First-principles data

Compound  Symmetry  System  experimental value  Method  Remark  Highest zone-center phonon frequency [cm⁻¹]
Pb₃HgSe₄  R3̄m  -  -  PET-OMat-S (machine-learned potential)  without LO-TO splitting  146
boron phosphide  Fmm2  -  BP (zinc blende, F-43m): highest zone-centre phonon 794 cm⁻¹ (300 K, Raman scattering)  optB88-vdW  without LO-TO splitting  946
Fe₂CoPd₃Ni₂  Amm2  -  -  PET-OMat-S (machine-learned potential)  without LO-TO splitting  244
MgTiGeO₅  Amm2  -  -  SevenNet-l3i5 (machine-learned potential)  without LO-TO splitting  763
Bi2S3  -  sheet  -  DFT (PBEsol)  without LO-TO splitting  289
CdCl2-type magnesium dichloride  -  under biaxial strain of +2.4% in the (0001) plane, other dimensions fixed  -  MACE-MPA-0+D3(BJ) (machine-learned potential)  without LO-TO splitting  308
Ba3S2Se  P-6m2  -  -  DFT (PBEsol)  without LO-TO splitting  242
Ga₃AsSb₂  I4̄m2  uniaxial strain ε = -1.2% along [001]  -  r2SCAN meta-GGA  doubtful: the differences between the cells may be largely numerical noise or rounding; without LO-TO splitting  244
cadmium(II) iodide  -  two-dimensional crystal, biaxial strain ε_∥ = +4%  -  DFT (PBEsol)  without LO-TO splitting  134
2H beta-gallium(II) selenide  -  -  highest zone-centre phonon 306.4 cm⁻¹ (hexagonal layered (beta), single crystal, Raman scattering)  DFT-LDA  without LO-TO splitting  316
Sn₃GeSi₃  Cm  -  -  PET-OMAD-S (machine-learned potential)  without LO-TO splitting  453
Sb₄S₃SeTe₂  -  two-dimensional crystal, uniaxial ε = +4% along the shortest lattice translation  -  PET-OMat-S (machine-learned potential)  without LO-TO splitting  239
hexagonal close-packed magnesium metal  -  under biaxial strain of +2% in the (0001) plane  unstrained Mg (hcp, P63/mmc): highest zone-centre phonon 7.23 THz (290 K, Γ3+ mode, from force-constant fit to measured phonon data)  r2SCAN meta-GGA  without LO-TO splitting  268
Hf2Nb3N5  R-3m  -  -  PET-OMat-S (machine-learned potential)  without LO-TO splitting  532
molybdenum disulphide  -  two-dimensional crystal, biaxial strain ε_∥ = +2%  -  LAK  doubtful: the differences between the cells may be largely numerical noise or rounding; without LO-TO splitting  454
InGaPSb  P2221  -  -  DFT (PBE)  without LO-TO splitting  283